DFT results

1. barium zincate (BaZnO2) in R-3m: HSE06 average volume per atom 22.3 Å3/atom [expt.: BaZnO2 (P3121): volume = 16.84 Å³/atom (diffraction)]